Simulation summary

r²SCAN predicts that a two-dimensional structure of WSeTe (uniaxially strained by -0.5% along a shortest lattice vector) has an electron affinity of 3.58 eV.

PBE+D3(BJ) predicts that rhenium sulfide selenide (space group P-6m2) has a volume of 17.9 Å³ per atom.

GGA-PBE predicts that PbTiSr2O6 (space group Amm2) (under 6 GPa pressure) has a hole mass (harmonic mean over directions) of 1.171 m_e.

GGA-PBEsol predicts that klockmannite copper(II) selenide has a volume of 19.5 Å³ per atom. Experimentally, it has a volume of 19.31 Å³/atom (diffraction).

rigid-ion Morse (force field) predicts that ZnSc2O4 (space group R3m) (remark: without LO-TO splitting) has a top optical phonon of 882 cm⁻¹.

r²SCAN+D3(BJ) gives ordered In0.6Ga0.4P (space group R3m) a hole mass (harmonic mean over directions) of 0.205 m_e.

r²SCAN predicts that PdAu3Sn (space group P3m1) (-1.5% biaxial strain in the (0001) plane) has a density of states within about 0.2 eV of the Fermi level of 0.410 states/eV per atom and a mean in-plane stress, positive in tension of -1.981 GPa.

PET-OMAD-S (machine-learned potential) gives GaCu7 (space group P2/m) a lowest optical phonon at the zone centre (negative if imaginary) of 71.85 cm⁻¹.

GGA-PBEsol gives a sheet of In2SeS (+1.2% biaxial strain in its plane) (remark: doubtful) an ionization potential of 6.21 eV.

LAK gives α-alumina (space group R-3c) ((0001) in-plane biaxial strain of -3.6%) a mean electron mass of 0.40 electron masses.

HSE06@PBE gives zirconium silicate (space group I4_1md) a computed band gap of 5.09 eV. In the lab, ZrSiO4 (body-centred tetragonal, I41/amd) shows a band gap of 6.5 eV (approximate).

GGA-PBE gives lithium nickel oxide (space group P4/mmm) a density of states within about 0.4 eV of the Fermi level of 0.701 states/eV per atom, a spin polarisation near the Fermi level of -15.83 %, a largest spin moment on one atom of 0.244 μB and an energy relative to the R-3m order of 145.6 meV/atom.

GGA-PBEsol predicts that Te2GeO6 (space group P21/c) (+2% uniaxial strain along [001]) has a volume of 14.8 Å³ per atom. In the lab, unstrained Te2GeO6 (P21/c) shows a volume of 14.81 Å³/atom (293 K, diffraction).

HSEsol gives a two-dimensional structure of germanium selenide (ε_biax = +3% in plane) a computed band gap of 1.52 eV.

GGA-PBEsol gives Ba2SbVO6 (space group Fm-3m) an energy of formation of -2.39 eV per atom.

r²SCAN predicts that YScO3 (space group P3m1) has an energy of formation of -3.80 eV per atom.

PW91 gives Al3AgLi2O6 (space group C2/m) a computed smallest direct gap of 2.798 eV.

EAM (force field) predicts that Co2PtNi (space group Cmmm) has a volume of 11.8 Å³ per atom.

PET-OMat-S (machine-learned potential) predicts that GaCe2Sb4As (space group I4mm) has a volume of 25.0 Å³ per atom.

GGA-PBE predicts that AlGa6Sb7 (space group R3m) has a volume of 30.0 Å³ per atom.

PET-MAD-S 1.6 (machine-learned potential) gives gamma''-iron mononitride ((001) in-plane biaxial strain of +2.4%) an energy relative to the unstrained cell of 10.72 meV/atom and a mean in-plane stress, positive in tension of 7.671 GPa.

PBEsol+D3(BJ) gives germanium carbide (space group P6_3/mmc) (relaxed from the NiAs structure type) an energy of formation of 1.20 eV per atom.

GGA-PBEsol gives HfZr2SnO8 (space group Amm2) (+2.25% shear strain between [001] and [100]) a mean distance to the nearest neighbour of 2.046 Å, a shortest distance from Sn to its first shell of neighbours of 2.046 Å and a longest distance from Sn to its first shell of neighbours of 2.069 Å.

GGA-PBE gives ordered HgS0.2Se0.8 (space group R3m) (-2% [0001] uniaxial strain) a computed band gap of 0.00 eV.

GGA-PBEsol predicts that Al3Cu2Ag (space group P2/m) ([100], [010] shear strain component = +2.25%) has a density of states within about 0.2 eV of the Fermi level of 0.313 states/eV per atom and an energy relative to the unstrained cell of 0.726 meV/atom.

MACE-MPA-0 (machine-learned potential) gives ordered Cu2Ge0.5Si0.5O4 (space group P3m1) a volume of 11.0 Å³ per atom.

PBE+U predicts that MgMnO3 (space group R-3) has a largest spin moment on one atom of 3.130 μB. In experiments on MgMnO3 (R-3), the ordered moment is 2.527 μB (for Mn, 3 K, powder neutron diffraction).

DFT-LDA predicts that indium phosphide ((001) in-plane biaxial strain of -1.5%) has an energy relative to the unstrained cell of 3.396 meV/atom and a mean in-plane stress, positive in tension of -1.478 GPa.

DFT-LDA predicts that cesium manganese chloride (space group R-3m) (remark: not the ground state) has a volume of 25.2 Å³ per atom. Measurements on CsMnCl3 (R-3m) find a volume of 27.94 Å³/atom (diffraction).

GGA-PBE gives PdNi3 (space group C2/m) a volume of 12.1 Å³ per atom.

GGA-PBEsol predicts that ordered CuIn0.5Ga0.5O2 (space group P-3m1) has a mean electron mass of 0.46 electron masses.

r²SCAN predicts that SnHfS4 (space group Pmma) has an energy relative to the I-4m2 order of -1.803 meV/atom.